Simulation summary

| Crystal | Space group | System | Method | Remark | Average electron effective mass [m_e] | experiment |
|---|---|---|---|---|---|---|
| GaAl3AsSb3 | Cm | +1% biaxial strain in the (100) plane | DFT (LDA) | - | 0.05 | - |
| rock-salt PbSe | Fm-3m | - | DFT-r2SCAN | - | 0.15 | electron mass = 0.3 m_e (NaCl type, 300 K, density-of-states) |
| GaAlAs2 | P3m1 | under biaxial strain of +3.6% in the (0001) plane, other dimensions fixed | LAK | - | 0.08 | - |
| Ba2Bi2O2Se3 | C2/m | +1.5% uniaxial strain along [010], other dimensions held | DFT-PBEsol | - | 0.32 | - |
| PbAl2ZrO6 | R32 | - | DFT-r2SCAN | - | 1.34 | - |
| LaTaO4 | P2/c | - | DFT-PBE | doubtful: the k-points may have missed a band edge, or a crossing of bands | 1.84 | - |
| ferroelectric orthorhombic HfO2 | - | at 7.5 GPa | DFT-PBEsol | - | 1.63 | - |
| Ba2AlVO6 | Pmm2 | - | DFT-PBE | doubtful | 0.99 | - |
| Zn2SnGeO6 | R3 | - | DFT (LDA) | - | 0.20 | - |
| NaCu3OS | R3m | - | DFT-PBE | - | 2.58 | - |
| cubic perovskite YAlO3 | - | - | DFT-PBEsol | - | 0.45 | - |
| CdCl2 | R-3m | - | PBE+D3(BJ) | - | 0.38 | - |
| BaGeCO | P3m1 | - | PBE+D3(BJ) | - | 0.14 | - |
| Ga2O3 | P3121 | - | GLLB-SC | - | 0.37 | Ga2O3 (beta, monoclinic, C2/m): electron mass = 0.28 m_e |
| Zn5S2SeTe2 | C222 | - | DFT (LDA) | - | 0.11 | - |
| ZnWO4 | P2/c | under biaxial strain of +1% in the (001) plane, other dimensions fixed | DFT-PBEsol | - | 1.21 | - |
| ZrMoO5 | Pm | biaxial ε_∥ = -1%, (010) plane | DFT-PBE | doubtful: the k-points may have missed a band edge, or a crossing of bands | 0.88 | - |
| TiCl4 | P2/c | cell parameters taken from HfCl4 | PBE+D3(BJ) | doubtful | 6.22 | - |
| SnSiO4 | Cmmm | under +2.25% shear between [001] and [010] | DFT (LDA) | - | 0.30 | - |
| Na2SnO3 | Cmcm | - | DFT-r2SCAN | - | 0.42 | - |
| KAlHf2O6 | P4/mmm | - | DFT-r2SCAN | - | 0.38 | - |
| KLaZr2O6 | Amm2 | - | DFT-r2SCAN | doubtful | 0.81 | - |
| SiO2 | C2/c | - | PBE+D3 | - | 0.53 | SiO2 (amorphous): electron mass = 0.5 m_e (film, tunnelling effective mass, thermally grown thin oxide, Fowler-Nordheim tunnelling) |
| Bi2IBr | Cm | under +1.5% shear between [100] and [010] | PBE+D3(BJ) | - | 0.23 | - |
| Sn2ZrTiO6 | R3m | - | DFT-PBEsol | - | 1.34 | - |
| Sn5ZnO6 | P4mm | - | PBE+D3(BJ) | - | 0.36 | - |
| K3Sb | Fm-3m | at 2 GPa | DFT (LDA) | - | 0.16 | - |
| cubic SrTiO3 | Pm-3m | at 7.5 GPa | WC | - | 0.54 | SrTiO3 (Pm-3m): electron mass = 1.5 mₑ (a cyclotron mass, at a low temperature, by quantum oscillations, on electron-doped single crystals) |
| Sc2Ge2Se5 | P-3m1 | - | GLLB-SC | - | 0.28 | - |
| InGaAl2P4 | P-4m2 | - | DFT-PBE | doubtful | 0.20 | - |
| Ta2O5 | Cmmm | - | DFT-PBEsol | doubtful | 0.38 | - |
| InCl3 | - | sheet, cell parameters taken from InBr3 | DFT-PBEsol | - | 0.76 | - |